| Formula | Symmetry | Functional | Result | lab value |
|---|---|---|---|---|
| fcc Ni | - | DFT-PBE | elastic stiffness coefficient c12 165.1 GPa; elastic stiffness coefficient c44 133.9 GPa; largest on-site spin moment 0.669 μB | C12 151 GPa, C44 124.7 GPa (fcc), ordered moment 0.62 μB (for Ni, neutron scattering) |
| bcc Fe | Im-3m | DFT-PBE | elastic stiffness coefficient c12 145.8 GPa; elastic stiffness coefficient c44 98.40 GPa; largest on-site spin moment 2.255 μB; Poisson's ratio (Voigt–Reuss–Hill average) 0.309; polycrystalline longitudinal elastic wave velocity vl 6.041 km s⁻¹; polycrystalline shear wave velocity 3.177 km s⁻¹ | C12 140 GPa (α, 298 K), C44 112 GPa (α, single crystal, 293 K, ultrasonic), ordered moment 2.2 μB (for Fe, polarized neutron diffraction), Poisson's ratio 0.29 (Armco iron), longitudinal speed of sound 5900 m/s, or 5.9 km/s (298 K), transverse speed of sound 3226 m/s (bcc, polycrystal) |
| Co | Fm-3m | DFT-PBEsol | elastic stiffness coefficient c12 202.5 GPa; elastic stiffness coefficient c44 171.3 GPa; largest on-site spin moment 1.690 μB; Poisson's ratio (Voigt–Reuss–Hill average) 0.293; polycrystalline longitudinal elastic wave velocity vl 6.597 km s⁻¹; polycrystalline shear wave velocity 3.572 km s⁻¹ | C12 160 GPa (298 K), C44 92 GPa (298 K), Poisson's ratio 0.337 (β (fcc), 298 K); Co (P63/mmc): longitudinal speed of sound 5.73 km/s (298 K), transverse speed of sound 3000 m/s; Co (cubic close-packed (fcc), nanocrystalline, Fm-3m): ordered moment 1.8 μB (film, 21.6 nm, for Co, 300 K, SQUID magnetometry) |